According to PBEsol, NiZn₃ (#123) (on the lattice of NiCu3) has a phonon resistivity ρph perpendicular to c at T = 300 K of 4.461 micro-ohm cm, a c-axis resistivity due to electron-phonon scattering at 300 K of 3.235 micro-ohm cm, a dimensionless electron–phonon coupling λel-ph of 0.202 and an electronic mean free path at T = 300 K of 20.46 nm.

As measured, V (Im-3m) at ambient pressure has a volume of 13.88 Å³/atom (diffraction). According to PET-OMAD-S (machine-learned potential), bcc V (at 6 GPa) has a cell volume per atom of 12.5 Å³/atom.

In experiments on BP (zincblende, F-43m) at ambient pressure, the band gap is 2.1 eV (300 K). At the GW (G0W0 from PBE) level, cubic BP (at 3 GPa) shows a computed band gap of 1.94 eV.

According to PBEsol, ZrNi₂Si₂ (#69) has a lattice constant a of 5.281 Å, a unit-cell edge length b of 5.280 Å, a unit-cell edge length c of 9.628 Å, a calculated density of 6.550 g/cm³, a ⟨dNN⟩ of 2.374 Å and an avg. distance from Zr to its 16 NNs of 2.965 Å.

As measured, unstrained Zr2Ni (I4/mcm) has a volume of 18.32 Å³/atom (diffraction). At the PET-OMAD-S (machine-learned potential) level, Zr₂Ni (#140) (+1.2% uniaxial strain along [100]) shows a cell volume per atom of 17.7 Å³/atom.

At the PBE level, Ruddlesden-Popper Sr₂TiO₄ (-1% biaxial strain in the (001) plane) (remark: doubtful) shows a CBM effective mass of 0.60 mₑ.

According to PBEsol, ZrTe (P-6m2) (+1.2% uniaxial strain along [0001]) (remark: doubtful) has a density of electronic states g(E) within roughly 0.2 eV on either side of the Fermi level of 0.136 states/eV per atom.

Experimentally, ZnTe (P63mc) has a band gap of 2.3 eV (nanostructure, micro-photoluminescence of single nanowires at room temperature). At the PBEsol level, wurtzite ZnTe (-3.6% biaxial strain in the (0001) plane, other dimensions held) shows a computed band gap of 1.44 eV.

According to HSE06, TaNb₃Ru₄Sb₄ (#215) has a computed band gap of 1.02 eV.

According to PBEsol, WRuGe2 (Fm-3m) has a Debye temperature ΘD from the average sound velocity of 269.5 K.

At the HSEsol level, ordered AlP₀.₅As₀.₅ (#115) (+4.5% biaxial strain in the (001) plane, other dimensions held) shows a computed direct gap Eg,dir of 1.947 eV.

When SrS (Fm-3m) is measured, the band gap is 4.32 eV (an indirect gap, at an unstated temperature). At the GW (G0W0 from PBE) level, rock-salt SrS (#225) shows a computed band gap of 3.88 eV.

According to PBEsol+D3(BJ), ordered GaSe₀.₅S₀.₅ (#160) has an enthalpy of formation of -0.62 eV per atom.

According to PET-OMat-S (machine-learned potential), A15 Mo3Ge (Pm-3n) has a cell volume per atom of 15.2 Å³/atom.

At the LDA level, layered LiCoO2 (R-3m) (at 15 GPa) (remark: doubtful) shows a directional harmonic mean hole mass ⟨1/mh*⟩⁻¹ of 3.134 mₑ.

In the lab, HfNiSn (F-43m) shows a thermal conductivity of 7 W/(m K) (half-Heusler, MgAgAs type, 298 K). At the PET-OMAD-S (machine-learned potential) level, MgAgAs-type HfNiSn shows a Tr(κL)/3 at 300 K of 14.68 W/(m K) and an average lattice thermal conductivity of the isotopically pure crystal at 300 K of 15.02 W/(m K).

At the rSCAN level, anti-CdI2-type Ag₂F shows a density of electronic states g(E) within roughly 0.2 eV on either side of the Fermi level of 0.110 states/eV per atom.

As measured, HgTe (F-43m) has a band gap of 0 eV (a semimetal, at an unstated temperature). At the B3LYP level, zinc-blende HgTe shows a computed band gap of 0.00 eV.

According to PBEsol, RuIr (#187) has a lattice constant a of 2.707 Å, a unit-cell edge length c of 4.320 Å, a calculated density of 17.77 g/cm³ and a ⟨dNN⟩ of 2.666 Å.

At the PBEsol level, delafossite AgInO₂ (#166) (remark: doubtful: the gap is so narrow that the bands may be inverted) shows a directional harmonic mean hole mass ⟨1/mh*⟩⁻¹ of 1.154 mₑ.

Measurements on La (Fm-3m) find a bulk modulus of 24.8 GPa (fcc). At the PBEsol level, fcc La (#225) shows a bulk modulus B of 27 GPa.

At the LDA level, cubic Laves phase Pt₂La shows a density of electronic states g(E) within roughly 0.2 eV on either side of the Fermi level of 0.371 states/eV per atom.

Experimentally, unstrained RuO2 (P42/mnm) has a volume of 10.46 Å³/atom (diffraction). According to PBE, rutile RuO₂ (+1.5% biaxial strain in the (001) plane) has a cell volume per atom of 11.0 Å³/atom.

According to r²SCAN+D3(BJ), Ga₂AlP₃ (#119) has an enthalpy of formation of -0.59 eV per atom.